Formula, Symmetry, System, Theory, Remark, Result, lab value
K2Ta2Se3S, P3m1, -, PBEsol, -, density 6.891 g/cm³; mean distance to the nearest neighbour 2.708 Å; lattice constant a 3.507 Å; lattice constant c 16.04 Å; mean distance from the K site to its 6 nearest neighbours 3.149 Å, -
Gd2Rh3Al, R-3m, at 5 GPa, PBEsol, -, magnetic moment 2.34 μB per atom, -
cubic LiScRhPt intermetallic, "F-43m, cubic", -, PET-MAD-S 1.6 (machine-learned potential), -, formation energy -0.88 eV per atom, -
monoclinic Ti6C3S2, "C2/m, monoclinic", -, HSEsol, -, calculated band gap 0.00 eV, -
hexagonal xenon, "P63/mmc, hexagonal", -, HSE06+D3, -, lattice constant a 4.677 Å; lattice constant c 7.633 Å; density 3.015 g/cm³; mean distance to the nearest neighbour 4.675 Å; shortest distance from Xe to its first shell of neighbours 4.675 Å; longest distance from Xe to its first shell of neighbours 4.677 Å, "Xe (P63/mmc): a = 4.34 Å (film, 26 K); Xe (fcc, Fm-3m): density 3.78 g/cm³"
tetragonal LiZnBN2, "I-4m2, tetragonal", -, r2SCAN+rVV10, -, electron effective mass 0.43 electron masses, -
tetragonal Zr4Ni intermetallic, "I4/mmm, tetragonal", -, PBEsol+DMFT, -, largest lasting moment of a d shell in the paramagnet 0.121 μB; largest instantaneous moment of a d shell 1.042 μB; mass enhancement of the quasiparticles 1.067, -
rock-salt TaC, Fm-3m, -, PET-OMat-S (machine-learned potential), without LO-TO splitting, highest zone-center phonon 518 cm⁻¹, -
trigonal digallium tetrabromide, "P-3m1, trigonal", -, r2SCAN+rVV10, -, density 4.801 g/cm³; mean distance to the nearest neighbour 2.736 Å; lattice constant a 3.806 Å; lattice constant c 6.330 Å; shortest distance from Ga to another atom 2.736 Å, GaBr2 (phase not stated): density 3.471 g/cm³
C8H6Cl4, P-1, on the lattice of C8H6Br4, rVV10, doubtful, electron effective mass 3.10 electron masses, -
tetragonal FeCu12In3 intermetallic, "P4/mmm, tetragonal", -, r2SCAN, -, volume 13.3 Å³ per atom, -
cubic lutetium palladium boride LuPd3B, "Pm-3m, cubic", -, PBEsol+DMFT, -, largest lasting moment of a d shell in the paramagnet 0.019 μB; largest instantaneous moment of a d shell 0.790 μB; mass enhancement of the quasiparticles 1.018, -
BeCdSeTe, P3m1, -, PBE0, -, calculated smallest direct gap 2.897 eV, -
L12 TiPd3, -, +2.4% equibiaxial strain in (111), mBEEF, -, "energy relative to the unstrained cell 18.64 meV/atom; mean in-plane stress, positive in tension 8.417 GPa", -
Au5Zn4Al, P4/mmm, on the lattice of Pd5Zn4Al, HSE12+SOC, -, calculated band gap 0.00 eV, -
hexagonal neptunium(III) chloride, "P63/m, hexagonal", -, PBEsol+U, -, volume 25.0 Å³ per atom, volume 25.36 Å³/atom (diffraction)
monoclinic calcium zinc oxide CaZn3O4, "Cm, monoclinic", "P1 site ordering, fraction of unlike pairs = 46%", PBEsol, -, volume 13.0 Å³ per atom, -
rhombohedral manganese fluorotitanate, "R-3, rhombohedral", -, HSE06, -, largest spin moment on one atom 4.476 μB, -
1T-TiTe2, P-3m1, "+1% uniaxial strain along [11-20], other dimensions held", TASK, -, density of states within about 0.2 eV of the Fermi level 0.353 states/eV per atom; mean Fermi velocity 3.838 10⁵ m/s, -
CSe, Pnma, -, r2SCAN+rVV10, doubtful, hole mass (harmonic mean over directions) 1.998 m_e, -
orthorhombic Ta6CrMo5 intermetallic, "Immm, orthorhombic", -1.5% equibiaxial strain in (010), HSE06, -, calculated band gap 0.00 eV, -
orthorhombic Pt5Ag intermetallic, "Cmmm, orthorhombic", -, PBEsol, -, formation energy 0.02 eV per atom, -
tetragonal Ta2Ru4CuNi intermetallic, "P4/mmm, tetragonal", -, SevenNet-0 (machine-learned potential), -, volume 14.4 Å³ per atom, -
rhombohedral PbZnSSe, "R-3m, rhombohedral", -, AM05, -, density of states within about 0.2 eV of the Fermi level 0.021 states/eV per atom, -